At the MACE-MPA-0 (machine-learned potential) level, CuInSn2O6 (Pmm2) (remark: without LO-TO splitting) shows an ω_max(Γ) of 606 cm-1.
At the PET-OMat-S (machine-learned potential) level, NaTlO (P63mc, hexagonal) (remark: without LO-TO splitting) shows an ω_max(Γ) of 398 cm-1.
At the PET-OMat-S (machine-learned potential) level, MoWN2 (Pmm2) (remark: without LO-TO splitting) shows an ω_max(Γ) of 587 cm-1.
Experimentally, unstrained PbTiO3 (tetragonal perovskite, P4mm) has a highest zone-centre phonon of 626.8 cm⁻¹ (ceramic, 300 K, unpolarised Raman). According to DFT (PBE), tetragonal perovskite PbTiO3 ((100) biaxial strain, ε = +1.2%) (remark: without LO-TO splitting) has an ω_max(Γ) of 756 cm-1.
At the revPBE level, L12 Pd3Sn (Pm-3m) (remark: without LO-TO splitting) shows an ω_max(Γ) of 181 cm-1.
In the lab, unstrained SiC (3C (zinc blende), F-43m) shows a highest zone-centre phonon of 797.5 cm⁻¹ (292 K, FTIR reflectance). At the MACE-MPA-0 (machine-learned potential) level, 4H-SiC (P63mc) (+2% uniaxial strain along [11-20]) (remark: without LO-TO splitting) shows an ω_max(Γ) of 872 cm-1.
According to r2SCAN meta-GGA, MgGeN2 (P3m1) (remark: without LO-TO splitting) has an ω_max(Γ) of 838 cm-1.
At the RPBE level, zinc-blende GaBi (F-43m) (-3% biaxial strain in the (110) plane, other dimensions held) (remark: without LO-TO splitting) shows an ω_max(Γ) of 182 cm-1.
In the lab, unstrained ZnO (P63mc) shows a highest zone-centre phonon of 551.7 cm⁻¹ (single crystal, 10 K, inelastic neutron scattering). At the DFT (PBEsol) level, ZnO (F-43m, cubic) ((110) biaxial strain, ε = -4.5%) (remark: without LO-TO splitting) shows an ω_max(Γ) of 438 cm-1.
According to PET-OMAD-S (machine-learned potential), In3GaAs4 (P-43m) (on the lattice of In3GaSb4) (remark: without LO-TO splitting) has an ω_max(Γ) of 169 cm-1.
According to PET-MAD-S 1.6 (machine-learned potential), a two-dimensional crystal of SiSSe (at the lattice parameters of GeSSe) (remark: without LO-TO splitting) has an ω_max(Γ) of 506 cm-1.
According to r2SCAN meta-GGA, ordered InAs0.5P0.5 (P-4m2, tetragonal) ((001) biaxial strain, ε = -2.4%) (remark: without LO-TO splitting) has an ω_max(Γ) of 311 cm-1.
At the PBE+D3(BJ) level, BiTeCl (P63mc, hexagonal) (remark: without LO-TO splitting) shows an ω_max(Γ) of 194 cm-1.
According to MACE-MPA-0 (machine-learned potential), Co2PdPt (P21/m, monoclinic) (remark: without LO-TO splitting) has an ω_max(Γ) of 228 cm-1.
At the DFT (PBEsol) level, GeTiO4 (Cmmm) (remark: without LO-TO splitting) shows an ω_max(Γ) of 808 cm-1.
According to PET-OMat-S (machine-learned potential), Ba2AgSb (Fm-3m) (remark: without LO-TO splitting) has an ω_max(Γ) of 86 cm-1.